{"formula": "orthorhombic magnesium orthosilicate", "sg": "#55", "xc": "r2SCAN", "theoretical largest eigenvalue gap in the neighborhood of the Fermi level [eV]": 5.421, "theoretical HOMO-LUMO gap [eV]": 5.421, "experimental value": "Mg2SiO4 (forsterite, Pnma): band gap = 8.4 eV (single crystal)"}
{"formula": "CsO", "sg": "Immm", "xc": "PBEsol", "theoretical largest eigenvalue gap in the neighborhood of the Fermi level [eV]": 1.761, "theoretical HOMO-LUMO gap [eV]": 1.761}
{"formula": "diamond-cubic germanium", "sg": "#227", "case": "substitutional tin atom, 1/32 substitution", "xc": "PBE0", "theoretical largest eigenvalue gap in the neighborhood of the Fermi level [eV]": 0.831, "theoretical HOMO-LUMO gap [eV]": 0.831}
{"formula": "monoclinic In₂Ga₂AlP₅", "sg": "#8", "case": "neutral phosphorus-on-gallium antisite defect (site 1 of 2), cell size N_atoms = 30", "xc": "PBE+D3(BJ)", "theoretical largest eigenvalue gap in the neighborhood of the Fermi level [eV]": 0.248, "theoretical HOMO-LUMO gap [eV]": 0.248}
{"formula": "monoclinic GeSi₅N₈", "sg": "#6", "case": "neutral germanium-on-silicon antisite defect (site 4 of 5), cell size N_atoms = 28", "xc": "vdW-DF-cx", "theoretical largest eigenvalue gap in the neighborhood of the Fermi level [eV]": 3.922, "theoretical HOMO-LUMO gap [eV]": 3.922}
{"formula": "CdI2-type tin diselenide", "case": "ε_biaxial = -1%, strain plane (0001)", "xc": "HSE06@PBE", "theoretical largest eigenvalue gap in the neighborhood of the Fermi level [eV]": 1.055, "theoretical HOMO-LUMO gap [eV]": 1.055, "experimental value": "unstrained SnSe2 (P-3m1): band gap = 1.02 eV"}
{"formula": "orthorhombic Sn₃GeO₈", "sg": "#71", "xc": "PBEsol", "theoretical largest eigenvalue gap in the neighborhood of the Fermi level [eV]": 0.885, "theoretical HOMO-LUMO gap [eV]": 0.885}
{"formula": "cubic Ag₃CuI₄", "sg": "#215", "case": "neutral interstitial hydrogen, cell size N_atoms = 32", "xc": "HSE06", "theoretical largest eigenvalue gap in the neighborhood of the Fermi level [eV]": 1.599, "theoretical HOMO-LUMO gap [eV]": 0.714, "M_tot per cell [μB]": 1, "maximum site-projected spin moment [μB]": 0.107}
{"formula": "cubic boron arsenide", "sg": "#216", "case": "neutral missing boron atom, cell size N_atoms = 32", "xc": "PBE", "remark": "doubtful: the moment doesn't fit the electron count, so bands are partly filled on this k-mesh", "theoretical largest eigenvalue gap in the neighborhood of the Fermi level [eV]": 0.599, "theoretical HOMO-LUMO gap [eV]": 0.000, "experimental value": "undoped BAs (zincblende, F-43m): band gap = 1.83 eV (single crystal, UV-Vis transmission)"}
{"formula": "orthorhombic Li₂TaNbO₆", "sg": "#38", "xc": "PBE", "theoretical largest eigenvalue gap in the neighborhood of the Fermi level [eV]": 3.378, "theoretical HOMO-LUMO gap [eV]": 3.378}
{"formula": "orthorhombic lead scandium tantalate", "sg": "#38", "case": "neutral native scandium interstitial, cell size N_atoms = 30", "xc": "BLYP", "theoretical largest eigenvalue gap in the neighborhood of the Fermi level [eV]": 1.102, "theoretical HOMO-LUMO gap [eV]": 0.000}
{"formula": "rhombohedral alumina", "sg": "#160", "case": "neutral missing oxygen atom (site 1 of 3), cell size N_atoms = 35", "xc": "HSE06@PBE", "theoretical largest eigenvalue gap in the neighborhood of the Fermi level [eV]": 4.609, "theoretical HOMO-LUMO gap [eV]": 4.609, "experimental value": "undoped Al2O3 (phase not stated): band gap = 8.8 eV (approximate)"}
{"formula": "pyrite-type ruthenium disulfide", "case": "bromine-for-sulfur substitution, 1/16 substitution", "xc": "HSE06", "remark": "doubtful: the moment doesn't fit the electron count, so bands are partly filled on this k-mesh", "theoretical largest eigenvalue gap in the neighborhood of the Fermi level [eV]": 0.550, "theoretical HOMO-LUMO gap [eV]": 0.000, "M_tot per cell [μB]": 0.750, "maximum site-projected spin moment [μB]": 0.292, "experimental value": "undoped RuS2 (Pa-3): band gap = 1.4 eV"}
{"formula": "ZrTiO4", "sg": "P2/c", "case": "neutral O vacancy (next to 1 Ti and 2 Zr), 36-atom cell", "xc": "HSE06", "theoretical largest eigenvalue gap in the neighborhood of the Fermi level [eV]": 3.422, "theoretical HOMO-LUMO gap [eV]": 0.856, "experimental value": "undoped ZrTiO4 (alloy, Pbcn): band gap = 3.65 eV (diffuse reflectance at room temperature)"}
{"formula": "trigonal MgZn₂O₃", "sg": "#156", "case": "neutral native zinc interstitial, biaxial ε_∥ = +0.75% in (0001) ({111} in cubic indices), 24 atoms/cell", "xc": "PBE+D3(BJ)", "theoretical largest eigenvalue gap in the neighborhood of the Fermi level [eV]": 0.935, "theoretical HOMO-LUMO gap [eV]": 0.000, "experimental value": "MgZn2O3 (alloy, P63mc): band gap = 3.99 eV (film, optical transmission)"}
{"formula": "rhombohedral In₄AlP₃As₂", "sg": "#160", "case": "carbon-for-phosphorus substitution (next to 3 Al and 1 In), C doping level: 11.1%", "xc": "PBEsol", "theoretical largest eigenvalue gap in the neighborhood of the Fermi level [eV]": 0.301, "theoretical HOMO-LUMO gap [eV]": 0.000}